Simulation summary

TiSiO4(100) slab (No. 65), 9.4 Å thick | HSEsol | EA: 6.50 eV
TaNb3N4 (Pmm2), neutral Nb-on-Ta antisite, 32-atom cell | DFT (r2SCAN) | D(E) averaged from about 0.4 eV below to about 0.4 eV above EF: 0.183 states/eV per atom
cotunnite-type CaH2 (Pnma) | DFT-PBE | volume per atom: 11.9 Å³/atom; vs lab value: volume 12.25 Å³/atom (150 K, diffraction)
Pd(001) slab (No. 227), 6.6 Å thick | DFT (r2SCAN) | E_vac − EF: 4.89 eV; vs lab value: Pd (Fm-3m): work function 5.12 eV (given as chemical potential of solid metal)
Ge2SiN4 (No. 9), neutral vacancy on the germanium sublattice (site 1 of 2), cell size N_atoms = 28 | DFT-PBE | mean outward displacement of first-shell atoms from the defect site: -0.006 angstrom | largest displacement of a host atom: 0.108 angstrom
HgCd3S3Se (No. 156), neutral vacancy on the cadmium sublattice (next to 4 S), cell size N_atoms = 32 | DFT (r2SCAN) | mean outward displacement of first-shell atoms from the defect site: -0.052 angstrom | largest displacement of a host atom: 0.152 angstrom
A15 Mo3Al (No. 223), manganese-for-aluminum substitution, with 25% manganese | SCAN | D(E) averaged from about 0.4 eV below to about 0.4 eV above EF: 0.514 states/eV per atom | spin polarization near the Fermi level: 13.68 % | M_tot per cell: 3.998 μ_B | largest atomic spin magnetic moment: 3.448 μ_B
SnGeSi4O12 (No. 5) | DFT-PBE | volume per atom: 14.2 Å³/atom
Bi4AsTe2Se2Br (Cm) | PBEsol+D3(BJ) | volume per atom: 29.4 Å³/atom
Zr3WO8 (zirconium tungsten oxide) (No. 1) | DFT-PBE | crystallographic density Dx: 6.962 g cm⁻³ | mean nearest-neighbour distance: 2.068 angstrom | unit-cell edge length a: 5.127 angstrom | unit-cell parameter b: 5.186 angstrom | c-axis length: 5.347 angstrom | average distance d_avg from Zr to the 7 nearest atoms: 2.172 angstrom
ordered SnS1.5Se0.5(110) slab (No. 44), 10.5 Å thick | DFT-PBEsol | EA: 5.22 eV
cubic ZrN(001) slab, 20.5 Å thick | optB88-vdW | theoretical band gap: 0.00 eV; vs lab value: bulk ZrN (NaCl type, Fm-3m): band gap 0 eV (a metal, no gap)